We ran r2SCAN, of the electrons alone, at long wavelengths on cesium sulfide (Cs2S) [P-3m1] and found that its birefringence Δn is 0.094 and its optical index n is 1.868.
When Cs2CaCl4 [I4/mmm] is calculated with r2SCAN, of the electrons alone, the birefringence Δn is 0.001 and the optical index n is 1.583.
When Cs3InGe3Cl12 [R3m] is calculated with r2SCAN, of the electrons alone, at long wavelengths, the birefringence Δn is 0.024 and the optical index n is 1.904.
We ran r2SCAN, of the electrons alone, at long wavelengths on NaBa3Cl7 [P63] and found that its birefringence Δn is 0.019 and its optical index n is 1.686.
When AgCuSb2S4 [Pmn21] is calculated with r2SCAN, of the electrons alone, at long wavelengths, the birefringence Δn is 0.268 and the optical index n is 3.331.
When TlC2O2 [C2/m] is calculated with r2SCAN, of the electrons alone, the birefringence Δn is 0.461 and the optical index n is 2.038.
We ran r2SCAN, of the electrons alone, at long wavelengths on Si3(BO3)4 [I-43d] and found that its birefringence Δn is 0.000 and its optical index n is 1.474.
We ran r2SCAN, of the electrons alone on phosphorus triiodide (PI3) [R-3] and found that its birefringence Δn is 0.258 and its optical index n is 2.330.
When Cs2Te3 [Cmc21] is calculated with r2SCAN, of the electrons alone, at long wavelengths, the birefringence Δn is 1.215 and the optical index n is 2.737.
We ran r2SCAN, of the electrons alone on KTlSb2Te4 [R-3m] and found that its birefringence Δn is 1.516 and its optical index n is 4.146.
We ran HSE06, of the electrons alone, at long wavelengths on In2SiF6 [Fm-3m] and found that its birefringence Δn is 0.000 and its optical index n is 1.610.
When LiCaSb [Pnma] is calculated with r2SCAN, of the electrons alone, at long wavelengths, the birefringence Δn is 0.042 and the optical index n is 3.010.
We ran r2SCAN, of the electrons alone, at long wavelengths on cubic K2LiAlF6 [Fm-3m] and found that its birefringence Δn is 0.000 and its optical index n is 1.429. In the lab, K2LiAlF6 (phase not stated) shows a refractive index of 1.391 (at 589 nm, middle principal value).
We ran r2SCAN, of the electrons alone, at long wavelengths on lead hexathiohypodiphosphate (Pb2P2S6) [P21/c] and found that its birefringence Δn is 0.063 and its optical index n is 2.695.
We ran HSE06, of the electrons alone, at long wavelengths on thallium tetrafluoroaluminate (TlAlF4) [I4/mcm] and found that its birefringence Δn is 0.101 and its optical index n is 1.612.
When ferruccite (sodium tetrafluoroborate) is calculated with r2SCAN, of the electrons alone, at long wavelengths, the birefringence Δn is 0.007 and the optical index n is 1.331. When NaBF4 (Cmcm) is measured, the refractive index is 1.301 (at 589 nm, least principal value, optical mineralogy).
When Ti2O3(CNO)2 [C2/m] is calculated with r2SCAN, of the electrons alone, at long wavelengths, the birefringence Δn is 0.386 and the optical index n is 2.192.
We ran r2SCAN, of the electrons alone, at long wavelengths on MgIn2Se4 [R-3m] and found that its birefringence Δn is 0.046 and its optical index n is 2.516.
When NaTlCO3 [C2/m] is calculated with r2SCAN, of the electrons alone, the birefringence Δn is 0.335 and the optical index n is 1.930.
We ran r2SCAN, of the electrons alone, at long wavelengths on Ba4P2O [I4mm] and found that its birefringence Δn is 0.046 and its optical index n is 2.707.
When Hf2N2S [P-3m1] is calculated with r2SCAN, of the electrons alone, at long wavelengths, the birefringence Δn is 0.017 and the optical index n is 2.817.
We ran r2SCAN, of the electrons alone, at long wavelengths on LiF [P42/mnm] and found that its birefringence Δn is 0.003 and its optical index n is 1.343. Experimentally, LiF (Fm-3m) has a refractive index of 1.36 (at 3500 nm).
When NaBe4P3 [Cmcm] is calculated with r2SCAN, of the electrons alone, at long wavelengths, the birefringence Δn is 0.045 and the optical index n is 2.885.
We ran r2SCAN, of the electrons alone, at long wavelengths on CdAtIO6 [P212121] and found that its birefringence Δn is 0.064 and its optical index n is 2.135.